First-principles data

Within DFT (PBE), MoP (space group P63/mmc) is found to have a volume of 14.5 Å³/atom. When MoP (P-6m2) is measured, the volume is 14.35 Å³/atom (diffraction).
MgSnO2 (space group Pm) was studied in rev-vdW-DF2, where its volume equals 15.4 Å³/atom.
Within r2SCAN meta-GGA, LaIrSi3 (space group I4mm) is found to have a volume of 18.1 Å³/atom. As measured, it has a volume of 18.04 Å³/atom (diffraction).
Mo3NbN4 (space group Cmmm) was studied in optB88-vdW, where its density of states within about 0.2 eV of the Fermi level equals 0.611 states/eV per atom.
Within PBE0+D3(BJ), MgZnO2 (space group R-3m) is found to have a calculated smallest direct gap of 5.243 eV. When MgZnO2 (alloy, P63mc) is measured, the band gap is 4.5 eV (film).
Within DFT (PBE), ordered Ge1.5Si1.5N4 (space group Pm) (uniaxial strain ∥ [100]: +1.5%) is found to have an energy relative to the unstrained cell of 1.918 meV/atom and a uniaxial stress, positive in tension of 3.664 GPa.
Within DFT (PBEsol), Sr6CN2Te (space group P4/mmm) is found to have a lowest optical phonon at the zone centre (negative if imaginary) of -182.7 cm⁻¹.
Within DFT-LDA, In2GeSiO7 (space group Cm) (remark: doubtful) is found to have a hole mass (harmonic mean over directions) of 2.383 m_e.
Within DFT (PBEsol), YSc2InN4 (space group I-4m2) (-0.8% uniaxial strain along [110]) is found to have a hole mass (harmonic mean over directions) of 0.363 m_e, an energy relative to the unstrained cell of 0.832 meV/atom and a uniaxial stress, positive in tension of -2.546 GPa.
Within DFT (PBE), Bi2FeAlO6 (space group R3) (remark: not the ground state) is found to have a volume of 12.3 Å³/atom.
Within HSE06@PBE, paraelectric lithium niobate is found to have a calculated band gap of 4.54 eV. Measurements on LiNbO3 (R3c) find a band gap of 3.88 eV (UV absorption edge).
Within PET-OMat-S (machine-learned potential), Pt3Cu (space group P-6m2) is found to have a volume of 14.8 Å³/atom.
Within MACE-MPA-0 (machine-learned potential), FePtNi2 (space group P2/m) is found to have a bulk modulus of 215 GPa.
Within DFT (PBE), Sr2HfNbO6 (space group P4/mmm) is found to have a density of 6.532 g/cm³, a mean distance to the nearest neighbour of 2.213 Å, a lattice constant a of 4.097 Å, a lattice constant c of 8.221 Å and a mean distance from the Nb site to its 6 nearest neighbours of 2.043 Å.
germanium monoxide (space group Cmc21) (under 4 GPa pressure) was studied in DFT-LDA, where its mean electron effective mass equals 0.30 m_e.
Within DFT (PBEsol), HfZr3C4 (space group Pm-3m) (+2.4% biaxial strain in the (110) plane, other dimensions held) is found to have a density of states within about 0.2 eV of the Fermi level of 0.150 states/eV per atom, an energy relative to the unstrained cell of 25.29 meV/atom and a mean in-plane stress, positive in tension of 12.74 GPa.